Calculated properties

[r2SCAN] Ag5Cu2Au [Pm]: density = 11.18 g cm⁻³, mean nearest-neighbor separation = 2.696 Å
[r2SCAN] ScMoN2 [Pmm2]: density = 6.534 g cm⁻³, mean nearest-neighbor separation = 2.167 Å, lattice parameter a = 2.803 Å, unit cell dimension b = 2.950 Å, cell parameter along the c axis = 5.192 Å, average nearest-neighbor distance at the 6-coordinate Sc site = 2.257 Å
[r2SCAN] Rh3Ni2 [R-3m]: density = 11.12 g cm⁻³, mean nearest-neighbor separation = 2.541 Å, lattice parameter a = 2.641 Å, cell parameter along the c axis = 31.61 Å, average nearest-neighbor distance at the 12-coordinate Ni site = 2.578 Å
[r2SCAN] Ru3Ir [Pmm2]: density = 14.98 g cm⁻³, mean nearest-neighbor separation = 2.656 Å, lattice parameter a = 2.716 Å, unit cell dimension b = 4.293 Å, cell parameter along the c axis = 4.709 Å, average nearest-neighbor distance at the 12-coordinate Ir site = 2.690 Å
[r2SCAN] MgAl2Te4 [Ama2]: density = 4.242 g cm⁻³, mean nearest-neighbor separation = 2.634 Å, lattice parameter a = 8.728 Å, unit cell dimension b = 8.769 Å, cell parameter along the c axis = 12.04 Å, average nearest-neighbor distance at the 4-coordinate Al site = 2.659 Å
[PBEsol] Ru2VCr2N5 [R3m] (remark: doubtful): density = 7.768 g cm⁻³, mean nearest-neighbor separation = 1.971 Å, lattice parameter a = 2.953 Å, cell parameter along the c axis = 36.27 Å, average nearest-neighbor distance at the 6-coordinate Ru site = 2.162 Å
[PBEsol] Mg6FeCoC8 [P-1]: density = 3.238 g cm⁻³, mean nearest-neighbor separation = 1.721 Å, lattice parameter a = 5.562 Å, unit cell dimension b = 5.562 Å, cell parameter along the c axis = 6.838 Å, mean radius of the first coordination shell around the magnesium site = 2.607 Å
[HSE06] ZrSiS4 [I41/a]: density = 3.684 g cm⁻³, mean nearest-neighbor separation = 2.223 Å, lattice parameter a = 5.832 Å, cell parameter along the c axis = 13.12 Å, mean radius of the first coordination shell around the sulfur site = 2.148 Å
[HSE06] Mg3HgZnTe5 [R3m]: density = 4.905 g cm⁻³, mean nearest-neighbor separation = 2.760 Å, lattice parameter a = 4.539 Å, cell parameter along the c axis = 55.60 Å, average nearest-neighbor distance at the 4-coordinate Te site = 2.780 Å
[r2SCAN] SrCaIr2Al6 [Amm2]: density = 5.576 g cm⁻³, mean nearest-neighbor separation = 2.613 Å, lattice parameter a = 6.073 Å, unit cell dimension b = 6.067 Å, cell parameter along the c axis = 10.90 Å, average nearest-neighbor distance at the 5-coordinate Ir site = 2.475 Å
[r2SCAN] Ag12In3Bi [Im-3m], uniaxially strained by -2.4% along [001]: density = 10.13 g cm⁻³, mean nearest-neighbor separation = 2.931 Å, distance from indium to the closest atom in its first coordination shell = 2.918 Å, largest In–ligand distance in the first coordination shell = 3.028 Å, mean strain normal to the load axis = 1.229 %
[r2SCAN+rVV10] ZrS2 [R-3m]: density = 3.433 g cm⁻³, mean nearest-neighbor separation = 2.565 Å, lattice parameter a = 3.675 Å, cell parameter along the c axis = 19.27 Å, average nearest-neighbor distance at the 6-coordinate Zr site = 2.565 Å; vs measured: ZrS2 (hexagonal, P-3m1): density = 3.87 g/cm³
[r2SCAN] In2SnGeGa2S6 [Amm2]: density = 4.959 g cm⁻³, mean nearest-neighbor separation = 2.659 Å, lattice parameter a = 5.489 Å, unit cell dimension b = 5.487 Å, cell parameter along the c axis = 16.74 Å, average nearest-neighbor distance at the 6-coordinate S site = 2.761 Å
[PBEsol] NaTbO2 [R-3m]: density = 6.402 g cm⁻³, mean nearest-neighbor separation = 2.351 Å, lattice parameter a = 3.409 Å, cell parameter along the c axis = 16.54 Å, average nearest-neighbor distance at the 6-coordinate O site = 2.409 Å
[PBEsol] Mg2HgZnSeTe3 [Pmm2]: density = 5.263 g cm⁻³, mean nearest-neighbor separation = 2.615 Å, lattice parameter a = 4.420 Å, unit cell dimension b = 8.872 Å, cell parameter along the c axis = 6.246 Å, average nearest-neighbor distance at the 4-coordinate Mg site = 2.726 Å
[r2SCAN] Mg2GeO4 [C2/m]: density = 4.462 g cm⁻³, mean nearest-neighbor separation = 1.904 Å, lattice parameter a = 10.36 Å, unit cell dimension b = 2.963 Å, cell parameter along the c axis = 5.108 Å, lattice angle β of the conventional cell = 118.4 °; vs measured: Mg2GeO4 (olivine, Pnma): density = 4.029 g/cm³ (single crystal, 298 K)
[r2SCAN] ScPd2Ga7 [I4/mmm]: density = 7.210 g cm⁻³, mean nearest-neighbor separation = 2.598 Å, lattice parameter a = 4.186 Å, cell parameter along the c axis = 19.61 Å, average nearest-neighbor distance at the 8-coordinate Pd site = 2.555 Å
[r2SCAN] MgHg2Te3 [Cmc21]: density = 6.401 g cm⁻³, mean nearest-neighbor separation = 2.811 Å, lattice parameter a = 13.83 Å, unit cell dimension b = 7.990 Å, cell parameter along the c axis = 7.589 Å, average nearest-neighbor distance at the 4-coordinate Mg site = 2.796 Å
[r2SCAN] TiNb2AlC2 [P63/mmc]: density = 6.029 g cm⁻³, mean nearest-neighbor separation = 2.282 Å, lattice parameter a = 3.096 Å, cell parameter along the c axis = 18.89 Å, average nearest-neighbor distance at the 3-coordinate Nb site = 2.157 Å
[PBEsol] BaAgTeF [P4/nmm]: density = 6.830 g cm⁻³, mean nearest-neighbor separation = 2.747 Å, lattice parameter a = 4.486 Å, cell parameter along the c axis = 9.466 Å, average nearest-neighbor distance at the 4-coordinate Ba site = 2.647 Å
[r2SCAN] TaCoRuAl5 [Pmm2]: density = 6.971 g cm⁻³, mean nearest-neighbor separation = 2.580 Å, lattice parameter a = 3.094 Å, unit cell dimension b = 4.116 Å, cell parameter along the c axis = 8.900 Å, average nearest-neighbor distance at the 12-coordinate Ru site = 2.752 Å
[r2SCAN] CaInF6 [Fm-3m], +3% biaxial strain in the (001) plane: density = 2.627 g cm⁻³, mean nearest-neighbor separation = 2.108 Å, distance from calcium to the closest atom in its first coordination shell = 2.229 Å, largest Ca–ligand distance in the first coordination shell = 2.338 Å, out-of-plane strain normal to (001) = -0.737 %
[PBEsol] CoFe2Si [Fm-3m]: density = 7.865 g cm⁻³, mean nearest-neighbor separation = 2.388 Å, lattice parameter a = 5.516 Å, average nearest-neighbor distance at the 8-coordinate Co site = 2.388 Å; vs measured: a = 5.64 Å (295 K, powder XRD with Si standard)
[r2SCAN] B2 WMo [Pm-3m], +1% biaxial strain parallel to (001): density = 14.49 g cm⁻³, mean nearest-neighbor separation = 2.751 Å, distance from tungsten to the closest atom in its first coordination shell = 2.751 Å, largest W–ligand distance in the first coordination shell = 2.751 Å, out-of-plane strain normal to (001) = -0.684 %
[HSE06] Li3TaO4 [I-43m]: density = 5.937 g cm⁻³, mean nearest-neighbor separation = 1.966 Å, lattice parameter a = 8.409 Å, average nearest-neighbor distance at the 3-coordinate Ta site = 1.878 Å
[r2SCAN+D3(BJ)] HfMoSe4 [Cm]: density = 7.330 g cm⁻³, mean nearest-neighbor separation = 2.574 Å, lattice parameter a = 12.90 Å, unit cell dimension b = 3.452 Å, cell parameter along the c axis = 6.090 Å, lattice angle β of the conventional cell = 99.60 °
[PBEsol] Fe5Te4 [I4/m]: density = 8.044 g cm⁻³, mean nearest-neighbor separation = 2.540 Å, lattice parameter a = 9.213 Å, cell parameter along the c axis = 3.841 Å, mean radius of the first coordination shell around the iron site = 2.578 Å
[HSE06+D3] MgSc2SnO6 [P-3m1]: density = 4.471 g cm⁻³, mean nearest-neighbor separation = 2.007 Å, lattice parameter a = 3.348 Å, cell parameter along the c axis = 12.59 Å, average nearest-neighbor distance at the 4-coordinate Sc site = 1.971 Å
[r2SCAN] In7AlSb8 [Pmm2], -1.5% uniaxial strain along [001]: density = 6.883 g cm⁻³
[r2SCAN] U2Nb [I4/mmm]: density = 16.04 g cm⁻³, mean nearest-neighbor separation = 2.865 Å, lattice parameter a = 3.454 Å, cell parameter along the c axis = 9.873 Å, average nearest-neighbor distance at the 14-coordinate Nb site = 3.170 Å
[r2SCAN] Pd4Zn5 [I4/mmm]: density = 9.708 g cm⁻³, mean nearest-neighbor separation = 2.681 Å, lattice parameter a = 8.298 Å, cell parameter along the c axis = 3.739 Å, average nearest-neighbor distance at the 12-coordinate Pd site = 2.717 Å
[PBEsol] TlCdCrF6 [P312]: density = 5.131 g cm⁻³, mean nearest-neighbor separation = 2.046 Å, lattice parameter a = 5.629 Å, cell parameter along the c axis = 5.693 Å, average nearest-neighbor distance at the 2-coordinate F site = 2.081 Å